compound  symmetry  case  lab value  theory  remark  result
Be-doped diamond (C) grown at 1700 °C with a dopant concentration of 10^19 cm⁻³  -  -  -  VASP (PBEsol)  an upper limit  log10 of the compensating charge per cm³ 12
Ni(111) covered with a layer of Cu3Ni  -  -  -  RPBE with the computational hydrogen electrode  -  overpotential of oxygen reduction 1.21 V; overpotential of hydrogen evolution 0.13 V
KO2Ti(0001) surface  R-3m  -  -  DFT (PBE)  -  surface energy 0.2 J/m2
GaAs, doped with 10^19 cm⁻³ Mg, grown at 600 °C with anion share 0.5 and 10^−1 bar of hydrogen, annealed at 450 °C  -  -  -  Ours   (r²SCAN)  -  log10 of the holes per cm³ 19.00; log10 of the compensating charge per cm³ 12.68; log10 of the solubility per cm³ 18.87; supersaturation 0.0475 eV
AlFO4Sr3  I4/mcm  -  -  an estimate of Eu²⁺'s light (r²SCAN+U ΔSCF and a learned potential's force constants)  -  estimated Stokes shift of Eu²⁺ 0.16 eV; estimated width of Eu²⁺'s emission band at 300 K 165 meV
GeIrLa  P4/nmm  no spin  -  r²SCAN+rVV10  -  density 10.27 g/cm³; cohesive energy 6.16 eV/atom; states at Fermi level 0.457 per eV per atom
spinel zinc gallate  -  -  density 6.08 g/cm³ (spinel, X-ray density)  DFT (r2SCAN)  -  density 6.18 g/cm³; energy above competing phases -54 meV/atom; cohesive energy 4.66 eV/atom
Cl2O2Sr2Zn  I4/mmm  gap: HSE06, wavelength: 589, thickness: 500  -  r²SCAN with independent particles and HSE06's gap  -  spread of the onset of absorption between polarisations 0.53 eV; absorption coefficient at 589 nm 0.00 per μm; electronic permittivity by independent particles 3.41; Abbe number 42.9
LaNi2Si2  I4/mmm  -  -  DFT (r2SCAN)  -  volume 16 Å³/atom
ordered SrGa1.5Al0.5  P-6m2  -  -  DFT (r2SCAN)  -  net moment 0.0 μB/atom
copper aluminum ditelluride (CuAlTe2)  P-4m2  -  -  r²SCAN+rVV10  -  volume 27 Å³/atom
Si: silicon with 1 B and 1 Sn added, and 3 Si removed, in charge state −1, structure 5f7128  -  -  -  Ours   (PBEsol)  -  energy from the start -1.03 eV
perovskite potassium zinc fluoride  -  -  -  GW (G0W0 from r²SCAN)  -  calculated band gap 8.4 eV
AsCaCs  Pnma  -  -  hybrid DFT (HSE06)  -  calculated band gap 2.3 eV
CuScO2, doped with 10^17.8 cm⁻³ Mg, grown at 450 °C with anion share 0.3 and copper share 1 and 10^0 bar of hydrogen, annealed at 450 °C  -  -  -  VASP (PBEsol with hybrid band edges)  hydrogen from H2 or its compound with the anion, whichever gives it the lower chemical potential  log10 of the holes per cm³ 17.16; log10 of the compensating charge per cm³ 16.28; supersaturation -0.224 eV
BaNa4O3  C2/m  -  -  DFT (r2SCAN)  -  density 3.60 g/cm³; energy above competing phases 50 meV/atom; cohesive energy 3.52 eV/atom
Ga4Nb5  P63/mcm  -  -  DFT (r2SCAN)  -  calculated band gap 0.0 eV
Li2PbZnO4  Pc  -  -  r²SCAN+rVV10  -  energy of formation -1.6 eV/atom
L1_2-type compound Ir3Nb at a richness in niobium of 0.46  -  -  -  PBE surface energies in the Wulff construction  -  share of {100} facets 16.1 %; share of the leading facets 58.2 %
perovskite strontium germanate  -  -  -  DFT (r2SCAN)  -  net moment 0.0 μB/atom
Ge2PdSe2Te2(0001) surface  R-3m  -  -  DFT (r2SCAN)  -  ionization energy 5.1 eV
Pd4RbSr  F-43m  -  -  DFT-LDA  -  net moment 0.0 μB/atom
NdMgNi2  Pmma  (001) surface  -  PET-MAD, on structures that it relaxed and DFT didn't  on (001), nearest to Mg and Ni  barrier to splitting gaseous N2 by a learned potential, which relaxed the structures 0.15 eV; barrier to splitting adsorbed N2 by a learned potential, which relaxed the structures 1.41 eV; transition-state energy for splitting N2 by a learned potential, which relaxed the structures 0.15 eV; energy of N2's fragments side by side by a learned potential, which relaxed the structures -0.67 eV
Ta Σ5(310) with two Si  -  -  -  Ours   (PBE)  -  boundary energy -0.959 J/m²; embrittling potency -0.893 eV per solute; boundary expansion 0.810 Å
ordered GeSe0.5S0.5  Pmc21  -  GeSe0.5S0.5 (alloy, Pnma): band gap 1.28 eV (optical absorption)  G0W0 from r²SCAN  -  calculated band gap by G0W0 1.73 eV
CdTh(AsO4)2  I-4m2  -  -  r²SCAN+rVV10  -  net moment 0.0 μB/atom
ordered CuI0.5Cl0.5  I-42d  element: Cu  -  r²SCAN+rVV10  -  field gradient Vzz at Cu -0.97 10²¹ V/m²; asymmetry η of the gradient at Cu 0.23; quadrupole coupling of ⁶³Cu 5.18 MHz; quadrupole resonance frequency of ⁶³Cu 2.61 MHz
Ir2OsRh2  C2/m  -  -  DFT (r2SCAN)  -  net moment 0.0 μB/atom
B2 IrLu(110) surface  Pm-3m  -  -  DFT (PBE)  -  work function 4.0 eV
BrPSr2  R-3m  -  -  r²SCAN+rVV10  -  net moment 0.0 μB/atom
delafossite CuAlO2  R-3m  (01-12) surface  -  DFT (r2SCAN)  -  ionisation energy by the slab's functional 5.03 eV; electron affinity by the slab's functional 2.79 eV
CuK2Sb  Cmcm  -  -  hybrid DFT (HSE06)  -  calculated least direct gap 1.98 eV